Simulation summary

1. 8H-zinc sulfide: PBEsol mean electron effective mass 0.17 electron masses [expt.: ZnS (hexagonal (C6v)): electron mass = 0.28 m_e (single crystal)]
2. cubic Heusler Mn3Ga, +3% [110] uniaxial strain: MACE-MPA-0 (machine-learned potential) volume 12.6 Å³ per atom
3. monoclinic ZnCdBi4O12 in Pm, #6, (100) in-plane biaxial strain of +1.6%, no out-of-plane cell relaxation: PBE (remark: doubtful) energy relative to the unstrained cell 3.718 meV/atom
4. rhombohedral Ni4AuCuSn2 in R-3m, #166, -0.75% [11-20] uniaxial strain: LDA volume 13.2 Å³ per atom
5. cubic tin nitride (Sn3N4) in I-43d, #220: r2SCAN+rVV10 volume 14.6 Å³ per atom
6. orthorhombic yttrium nickelate: PBE net magnetic moment 0.19 μB per atom
7. wurtzite mercury telluride, biaxial ε_∥ = -1.5%, (11-20) plane: PET-MAD-S 1.6+D3(BJ) (machine-learned potential) lowest optical phonon at the zone centre (negative if imaginary) 16.95 cm⁻¹
8. monoclinic PtNi3Ge2Si2 in Pm, #6, uniaxially strained by +3% along [001], zero transverse strain: MACE-MPA-0 (machine-learned potential) energy relative to the unstrained cell 6.824 meV/atom, uniaxial stress, positive in tension 5.141 GPa
9. WV2MoO10, sheet: rev-vdW-DF2 ionization potential 5.81 eV
10. cubic Sc3BSn in Pm-3m, #221, in the Sc3BPb lattice: PBEsol bulk modulus 84 GPa
11. cubic barium zirconate: PW91 calculated band gap 3.16 eV [expt.: band gap = 4.74 eV (cubic perovskite, UV-visible transmittance)]
12. monoclinic Ga3As2Sb in Cm, #8, -1.6% [001] uniaxial strain: PBE calculated band gap 0.00 eV
13. alpha-Ga4GeO8, biaxial ε_∥ = -2%, (010) plane: PBEsol volume 10.7 Å³ per atom [expt.: unstrained Ga4GeO8 (C2/m): volume = 10.84 Å³/atom (diffraction)]
14. orthorhombic Ni2GaBi in Pmn21, #31, +0.75% [001] uniaxial strain: PBE volume 16.4 Å³ per atom
15. Hg2PCl in R3m: PBE (remark: doubtful) formation energy -0.18 eV per atom
16. monoclinic Mg2CdZnO4 in Pm, #6, biaxial ε_∥ = -1%, (001) plane: PBEsol volume 12.8 Å³ per atom